Calculated properties

Cd2LaMg [R-3m], using the MgLaAg2 cell parameters by r2SCAN meta-GGA (remark: doubtful) → ω_p ∥ c 4.652 eV
AgBaLuSe3 [Cmcm] by r2SCAN meta-GGA → lowest zone-center optical phonon frequency (negative if imaginary) 44.23 cm-1
ordered Zn0.5Cd0.5O2 [P21/c] by HSE06 hybrid DFT → average distance between Zn and its 6 nearest neighbours 2.146 Å, average distance between Cd and its 6 nearest neighbours 2.283 Å
AgLi2PSe4 [I-42m] by r2SCAN meta-GGA → ρ 4.185 g cm⁻³, average nearest-neighbor distance 2.354 Å, a-axis length 5.893 Å, cell parameter along the c axis 10.71 Å, mean nearest-neighbour distance of Se 2.221 Å
MgCd2WO6 [R3] by DFT (PBEsol) → bulk elastic modulus 135 GPa
CoNiSi2Zr [I-4m2], [001] axis strained uniaxially by -2% by HISS → net spin moment 0.33 Bohr magnetons per atom
Ga2Na2O2SSe [Pm] by DFT-LDA (remark: doubtful: it includes the strain energy of another functional's geometry) → formation enthalpy -1.50 eV per atom
AgHfZnZr [P4mm] by r2SCAN meta-GGA → basal-plane resistivity due to electron-phonon scattering at 300 K 24.25 μΩ cm, phonon-limited resistivity along the c axis at 300 K 54.09 μΩ cm, EPC constant λ 0.305, mean free path l_e of conduction electrons at 300 K 6.983 nm
Ga2Ge3Lu2O14Si [C2/m] by r2SCAN meta-GGA → formation enthalpy -2.43 eV per atom
As5Mo6P [P-62m] by WC → electronic DOS in a window of about ±0.4 eV centered on the Fermi energy 0.465 states/eV per atom
GaGeSi2 [Cm] by r2SCAN meta-GGA → electronic DOS in a window of about ±0.2 eV centered on the Fermi energy 0.216 states/eV per atom, Drude plasma energy ħω_p averaged over directions 5.188 eV, direction-averaged ρλ 18.91 10⁻¹⁶ Ω m²
AgGaSe2 [P-4m2] by LAK (remark: doubtful: it includes the strain energy of another functional's geometry) → E − E(I-42d) 36.17 meV/atom
CGaLaTi2 [P4/mmm] by r²SCAN+SOC (remark: doubtful: the cells may be in different spin or electronic states, so their differences needn't come from the stated change) → electronic DOS in a window of about ±0.2 eV centered on the Fermi energy 0.674 states/eV per atom
CdP4STl4 [R3m], under 1 GPa by r²SCAN+SOC → computed energy band gap 0.00 eV
PtCoNi2Si2 [P4mm], on the lattice of PtPdNi2Si2 by rev-vdW-DF2 → net spin moment 0.02 Bohr magnetons per atom
ordered Mg0.25Zn0.75O [R-3m], under 4 GPa by DFT (PBEsol) (remark: without LO-TO splitting) → highest-frequency Γ mode without LO–TO splitting 593 cm-1
Mg3TiRh4 [P4/mmm] by PBEsol+DMFT → largest long-lived d-shell local moment in the paramagnetic state 0.057 μB, highest instantaneous on-site magnetic moment of the d electrons 1.543 μB, mass enhancement m*/m 1.111
LaO3Sc [P-6m2] by r²SCAN+D3(BJ) → computed minimum direct energy gap 2.402 eV; vs lab value: LaO3Sc (Pnma): band gap 6.0 eV (onset of optical conductivity)
Sc2Hf2O7 [C2/m] by evGW@r²SCAN → computed energy band gap 6.78 eV
CaCdCl2H2O2 [P3m1] by MACE-MPA-0+D3(BJ) (machine-learned potential) → mean atomic volume 15.5 Å3/atom
CrMnNb2 [Fm-3m] by DFT-LDA → computed energy band gap 0.00 eV
AlGaO3 [R3c] by DD-RSH-CAM → computed energy band gap 7.50 eV; vs lab value: AlGaO3 (alloy, R-3c): band gap 6.45 eV (film, XPS energy-loss onset)
LaAgOSe [P4/nmm], +2% uniaxial strain along [001], other dimensions held by r²SCAN+D3(BJ)-ATM → strain-induced change in total energy 2.170 meV/atom, uniaxial stress (tension positive) 1.736 GPa
Al2SSe2 [Cc], (010)-plane biaxial strain: -2% by DD-r²SCANH → computed energy band gap 4.50 eV